GFN1-xTB (tight binding) predicts that B2PAs (space group P-4m2) (at p = 16 GPa) has a volume of 11.5 Å³ per atom.

PET-OMAD-S (machine-learned potential) predicts that Y3AlN (yttrium aluminum nitride) (space group Pm-3m) (under biaxial strain of +1.6% in the (111) plane) has a volume of 21.7 Å³ per atom.

DFT-PBEsol gives AlGaTe3 (space group Cc) (+1% biaxial strain in the (100) plane) a volume of 31.5 Å³ per atom.

DFT-r2SCAN predicts that the Ni-Au-In compound Ni2AuIn (space group P4/mmm) has a volume of 14.4 Å³ per atom.

Experiment gives LiZnPS4 (I-4) a volume of 20.96 Å³/atom (diffraction). DFT (LDA) predicts that lithium zinc thiophosphate (space group I-4) has a volume of 19.9 Å³ per atom.

MACE-MPA-0 (machine-learned potential) predicts that the Re-Ir compound ReIr3 (space group P63/mmc) has a volume of 14.4 Å³ per atom.

DFT-r2SCAN predicts that Ba2GaTaO6 (barium gallium tantalum oxide) (space group Fm-3m) has a volume of 13.1 Å³ per atom.

As measured, Li3VO4 (Pmn21) has a volume of 10.65 Å³/atom (diffraction). HISS gives Li3VO4 (space group C2/m) a volume of 8.1 Å³ per atom.

PET-OMAD-S (machine-learned potential) gives Cd2Zn4SeTe5 (space group P3m1) a volume of 29.0 Å³ per atom.

In experiments on unstrained SiS2 (I-42d), the volume is 21.34 Å³/atom (diffraction). AM05 gives HP3-silicon(IV) sulfide (uniaxial [110] strain of +1.5%) a volume of 22.4 Å³ per atom.

DFT-r2SCAN predicts that ordered LaTe0.5S0.5 (space group R-3m) has a volume of 29.7 Å³ per atom.

DFT-r2SCAN gives the Hf-Rh-Ag-Au compound Hf8Rh2AgAu (space group I4/mmm) (under biaxial strain of -2% in the (110) plane) a volume of 19.1 Å³ per atom.